DFT results

- (100) orthorhombic ordered Cd0.2Zn0.8S0.4Se0.6 surface (Imm2), 5.9 Å film: r2SCAN+D3(BJ)-ATM calculated band gap E_g 2.29 eV
- (101) tetragonal Mo5 W4 Zr1 surface (P4/mmm), 12.4 Å film: DFT-HSE06 calculated band gap E_g 0.00 eV
- FeNb2Te6 (C2/m): r2SCAN+rVV10 calculated band gap E_g 0.00 eV
- (110) monoclinic Cu1 Mg3 Sr1 surface (P2_1/m), 8.1 Å film: HISS calculated band gap E_g 0.00 eV
- (110) tetragonal C2 Cu1 Na1 surface (P4/mmm), 7.9 Å film: HISS calculated band gap E_g 2.94 eV
- (001) monoclinic Fe1 Sc4 Te1 surface (C2/c), 7.6 Å film: DFT-HSE06 calculated band gap E_g 0.00 eV
- Li2O (P42/mnm), (100) surface, 10.7 Å film: sX-LDA calculated band gap E_g 3.33 eV; vs lab value: bulk Li2O (Fm-3m): band gap = 8.0 eV (single crystal)
- Sr2PdAg (P21/m), (010) surface, 6.9 Å film: DFT-HSE06 calculated band gap E_g 0.00 eV
- (010) triclinic In2 La1 Pd8 surface (P-1), 6.2 Å film: r2SCAN+SOC calculated band gap E_g 0.00 eV
- monoclinic ordered Cs0.5Rb0.25K0.25CdSb (C2/m): DFT-r2SCAN calculated band gap E_g 0.55 eV
- (11-20) trigonal Al2 C2 Ta3 Zr1 surface (P3m1), 7.8 Å film: r2SCAN+SOC calculated band gap E_g 0.00 eV
- Ga3 La1 Zn1, slab cut parallel to the (100) plane, about 9 Å thick, with Al for the outermost Ga: DFT-PBEsol calculated band gap E_g 0.00 eV
- tetragonal Cu1 Pr1 Sb2 (P4/nmm): DFT-r2SCAN calculated band gap E_g 0.00 eV
- monoclinic Cl2 Ti1 (Cm): PBEsol+DMFT calculated band gap E_g 0.56 eV
- orthorhombic Ga2 Ni1 Y1 (Cmcm): DFT-HSE06 calculated band gap E_g 0.00 eV
- Ti2Si (P-62m), (10-10) surface, 11.8 Å film: DFT-r2SCAN calculated band gap E_g 0.00 eV
- (11-20) rhombohedral ordered CdSe0.75Te0.25 surface (R3m), 8.7 Å film: DFT-r2SCAN calculated band gap E_g 1.74 eV
- MnNiP (P4/nmm), (100) surface, 8.4 Å film: DFT-HSE06 calculated band gap E_g 0.00 eV
- ZnSeF (C2): DFT-HSE06 calculated band gap E_g 2.84 eV
- orthorhombic La1 Nb1 O4 (Cmc2_1): DFT-PBEsol calculated band gap E_g 2.97 eV; vs lab value: La1 Nb1 O4 (monoclinic fergusonite, C2/c): band gap = 4.35 eV (powder, UV-vis diffuse reflectance)
- (11-20) rhombohedral Cu2 Ge2 Mg2 Y1 surface (R-3m), 10.5 Å film: DFT (LDA) calculated band gap E_g 0.00 eV
- In3Ga2As2Sb3 (R3m), (11-20) surface, 8.8 Å film: DFT (LDA) calculated band gap E_g 0.74 eV
- triclinic Pd1 S6 Ti2 (P-1), two-dimensional structure, 1 layer: HSE12 calculated band gap E_g 1.37 eV
- (010) orthorhombic Co3 Ir1 Ru1 surface (Imm2), 3.5 Å film: HISS calculated band gap E_g 0.00 eV
- (100) monoclinic Pt4 Rh3 Ru2 surface (C2/m), 10.9 Å film: r2SCAN+SOC calculated band gap E_g 0.00 eV
- (101) tetragonal Mg1 Rh5 Ta4 surface (P4/mmm), 11.4 Å film: DFT (LDA) calculated band gap E_g 0.00 eV
- Fe4 Zn3, slab cut parallel to the (001) plane, about 10 Å thick ({100} on the underlying cubic axes): DFT-HSE06 calculated band gap E_g 0.00 eV
- In1 Pd4 Sb3, slab cut parallel to the (010) plane, about 11 Å thick (on the ordered crystal's own axes), with P for the outermost Sb: HISS+SOC calculated band gap E_g 0.00 eV
- In4GaAs4Sb (Cm): HISS calculated band gap E_g 0.53 eV
- rhombohedral N1 O3 Zr6 (R3): DFT-HSE06 calculated band gap E_g 0.00 eV
- Sr2MgZn, (110) film, about 8 Å thick, with In for the outermost Mg: DFT-HSE06 calculated band gap E_g 0.00 eV
- LiLa2O3H (Immm), (010) surface, 9.3 Å film: DFT-HSE06 calculated band gap E_g 2.94 eV